Y2PuRu (space group P4/mmm) by GGA-PBE => density 8.45 g/cm³, energy above competing phases 115 meV/atom, cohesive energy 4.75 eV/atom, states at Fermi level 1.25 per eV per atom
MnNi3CuGa (space group C2) by r²SCAN => energy of formation -0.2 eV/atom
Ni21Be2B6 (space group Fm-3m) by r²SCAN => density 8.05 g/cm³, energy above competing phases 33 meV/atom, cohesive energy 5.14 eV/atom, states at Fermi level 0.66 per eV per atom
Sc2VTe4 (space group Cm) by r²SCAN linear response => magnon bandwidth by linear response 17 meV, Curie-Weiss temperature by linear response -107 K, magnon speed by linear response 9.7 km/s
Co11VO16 (space group R-3m) by r²SCAN+U => shear modulus 80 GPa, Young's modulus 212 GPa
HgNiO2 (space group P6_3/mmc) by r²SCAN+rVV10 => volume 13 Å³/atom
Cs2LiLuF6 (space group P-3m1) by HSE06 => volume 20 Å³/atom
La3MgAlS7 (space group P6_3) by HSE06 => volume 23 Å³/atom
Rb2ZrF6 (space group P-3m1) by r²SCAN+rVV10 => net moment 0.0 μB/atom
LaPt3Ge2 (space group P6/mmm) by r²SCAN => volume 19 Å³/atom
CoFe4GaO8 (space group P2/m) by r²SCAN+U => energy of formation -1.7 eV/atom
Bi2CuO4 (space group C2/c) by r²SCAN => largest atomic moment 0.62 μB, magnetisation 0.00 T, lead of parallel spins over the best other order -13 meV per magnetic atom; vs expt.: Bi2CuO4 (P4/ncc): ordered moment 0.93 μB (for Cu, 1.5 K, neutron powder diffraction)